Simulation summary

formula  space group  system  method  remark  net magnetic moment [μB per atom]  measured
Ir$_2$CrGaO$_8$  Immm  -  DFT-HSE06  doubtful  0.1  -
EuPo  Fm-3m  -  PBEsol+SOC  -  3.5  -
V$_4$RhAu$_3$  I4/mmm  constrained to the Ta$_4$RhAu$_3$ lattice  DFT-HSE06  -  1.2  -
PdPt$_5$Fe$_2$  I4/mmm  -  WC  not the ground state  1.1  -
CoMo$_3$  C2/m  -  rev-vdW-DF2  -  0.3  -
MnCo2Bi  Immm  -  DFT-PBEsol  -  1.5  -
CrFe$_2$Ir$_9$  P$\bar{3}$m1  -  DFT-r2SCAN  doubtful: two programs disagree under PBEsol  0.7  -
CoPt$_2$Ni  P2/m  -1.2% (001) biaxial strain  LAK  -  0.9  -
TiW$_2$Mo$_2$C$_5$  P3m1  -  DFT-HSE06  -  0.1  -
rhombohedral AuCrS2  R-3m, no. 166  +2% equibiaxial strain in (10-10)  DFT-r2SCAN  -  0.0  -
NiAuTe  F$\bar{4}$3m  constrained to the NiCuTe lattice  WC  -  0.0  -
perovskite strontium ferrate(IV)  -  ε = +4.5% along [001], all other strain components zero  WC  -  0.7  unstrained SrFeO3 (Pm-3m): saturation moment per atom = 0.7 μB (in a saturating field, 4 K, pulsed-field magnetization along [111])
Co$_3$GeAl$_2$  P4/mmm  -  DFT-HSE06  -  0.4  -
MnCo$_3$Ga$_4$  P4/mmm  under uniaxial strain of +2% in the [001] direction  PBEsol+SOC  -  0.3  -
TiVMo$_2$O$_6$  R3  +2.4% (0001) biaxial strain  vdW-DF-C09  doubtful  0.1  -
NbWCr$_2$  Fm$\bar{3}$m  constrained to the VWCr$_2$ lattice  LAK  -  0.2  -
TiFeNiAl  F$\bar{4}$3m  +1.5% (001) biaxial strain  WC  -  0.1  -
iron disilicide  Fmmm  -  DFT-PBEsol  -  0.0  -
Ti2CuPd5  I4/mmm  -2.4% biaxial strain in the (001) plane  TASK  -  0.2  -
Ba$_3$FeBi$_2$O$_9$  P$\bar{3}$m1  pressurized to 6 GPa  DFT-r2SCAN  -  0.3  -
hexagonal tricobalt nitride  -  -0.75% (11$\bar{2}$0) biaxial strain  HISS  doubtful: the cell isn't fully relaxed  1.7  -
CoNi2Cu  P4/mmm  -  DFT-PBEsol  -  0.7  -
InMnVBr$_6$  P312  -  rMGGAC  -  0.8  -
CaFe$_2$Al$_3$  P4/mmm  -  DFT-PBEsol  doubtful: it relaxed to a cell whose proportions differ from the given one's by over 8%  0.2  -